Task: estimate the PBEsol result for CaLa3Al8 [P3m1] (remark: without LO-TO splitting).
Answer: ω_max(Γ) 318 cm⁻¹

Q: What does SevenNet-0 (machine-learned potential) give for cubic Mg₂Se₄Si [Fd3̄m, cubic] (remark: without LO-TO splitting)?
A: The ω_max(Γ) is 361 cm⁻¹.

Measurements on CaO (Fm-3m) find a highest zone-centre phonon of 295 cm⁻¹ (infrared dielectric response).
Q: What does r2SCAN+D4 give for rock-salt CaO [Fm-3m] (remark: without LO-TO splitting)?
A: The ω_max(Γ) is 288 cm⁻¹.

Task: estimate the BEEF-vdW result for tetragonal Br₂CdF₂Rb₂ [I4/mmm, tetragonal] (in the unit cell of Rb₂CdF₂Cl₂) (remark: without LO-TO splitting).
Answer: ω_max(Γ) 276 cm⁻¹

Task: estimate the PBEsol result for tetragonal AcCuOTe [P4/nmm, tetragonal] (remark: without LO-TO splitting).
Answer: ω_max(Γ) 396 cm⁻¹

Q: What does LDA give for cubic Ag₃Pt [Pm3̄m, cubic] (+2% uniaxial strain parallel to [001]) (remark: without LO-TO splitting)?
A: The ω_max(Γ) is 197 cm⁻¹.

Task: estimate the r²SCAN result for hexagonal AlBCr₂ [P6₃/mmc, hexagonal] (+0.8% uniaxial strain parallel to [112̄0]) (remark: without LO-TO splitting).
Answer: ω_max(Γ) 719 cm⁻¹

Q: What does PBEsol give for B3As2Sb [P-4m2] (remark: without LO-TO splitting)?
A: The ω_max(Γ) is 692 cm⁻¹.

Task: estimate the rVV10 result for Li2Bi2O2SSe [P4mm] (remark: without LO-TO splitting).
Answer: ω_max(Γ) 459 cm⁻¹

Task: estimate the PET-OMat-S (machine-learned potential) result for rhombohedral ordered Ge₀.₁Si₀.₉ [R3m, rhombohedral] (remark: without LO-TO splitting).
Answer: ω_max(Γ) 500 cm⁻¹

Task: estimate the HSE06 result for orthorhombic BTaW [Cmcm, orthorhombic] (remark: without LO-TO splitting).
Answer: ω_max(Γ) 630 cm⁻¹

Task: estimate the PBEsol result for trigonal Co₄Fe₃Ge₂ [P3̄m1, trigonal] (remark: without LO-TO splitting).
Answer: ω_max(Γ) 274 cm⁻¹

Task: estimate the r²SCAN result for orthorhombic K₂Li₂SnTe₄ [Fmm2, orthorhombic] ((001) biaxial strain, ε = +2.4%) (remark: without LO-TO splitting).
Answer: ω_max(Γ) 342 cm⁻¹

Task: estimate the PET-OMat-S (machine-learned potential) result for cubic Mn₄ScTi [F4̄3m, cubic] ((111) biaxial strain, ε = -3%) (remark: without LO-TO splitting).
Answer: ω_max(Γ) 372 cm⁻¹

Q: What does r²SCAN give for cubic CCo₃Sc [Pm3̄m, cubic] (remark: without LO-TO splitting)?
A: The ω_max(Γ) is 587 cm⁻¹.

Task: estimate the rVV10 result for tetragonal FeSi₂ [P4/mmm, tetragonal] (+1% uniaxial strain parallel to [001]) (remark: without LO-TO splitting).
Answer: ω_max(Γ) 513 cm⁻¹

When unstrained BN (hexagonal layered (h-BN), P63/mmc) is measured, the highest zone-centre phonon is 1365 cm⁻¹ (powder, Raman spectroscopy).
Task: estimate the LDA result for hexagonal BN (+1.5% strain along the [11̄00] axis, no transverse cell relaxation) (remark: without LO-TO splitting).
Answer: ω_max(Γ) 1359 cm⁻¹

Task: estimate the HSE06 result for monoclinic AlAs₃GaIn₂Sb [Cm, monoclinic] (remark: without LO-TO splitting).
Answer: ω_max(Γ) 334 cm⁻¹

Task: estimate the PBEsol result for hexagonal Ge₅Si [P6₃mc, hexagonal] (remark: without LO-TO splitting).
Answer: ω_max(Γ) 384 cm⁻¹

Task: estimate the PET-MAD-S 1.6 (machine-learned potential) result for rhombohedral ordered PbS₀.₆Se₀.₄ [R3̄m, rhombohedral] (remark: without LO-TO splitting).
Answer: ω_max(Γ) 241 cm⁻¹

Q: What does r²SCAN give for monoclinic CdIn₂Se₂Te₂ [C2, monoclinic] (remark: without LO-TO splitting)?
A: The ω_max(Γ) is 198 cm⁻¹.

Q: What does MACE-MPA-0 (machine-learned potential) give for trigonal BaGaOP [P3m1, trigonal] (remark: without LO-TO splitting)?
A: The ω_max(Γ) is 498 cm⁻¹.

Task: estimate the rVV10 result for rhombohedral Bi₂GeSeTe₃ [R3m, rhombohedral] (remark: without LO-TO splitting).
Answer: ω_max(Γ) 166 cm⁻¹

Task: estimate the SevenNet-0+D3(BJ) (machine-learned potential) result for orthorhombic F₃HSi [Cmc2₁, orthorhombic] (remark: without LO-TO splitting).
Answer: ω_max(Γ) 2382 cm⁻¹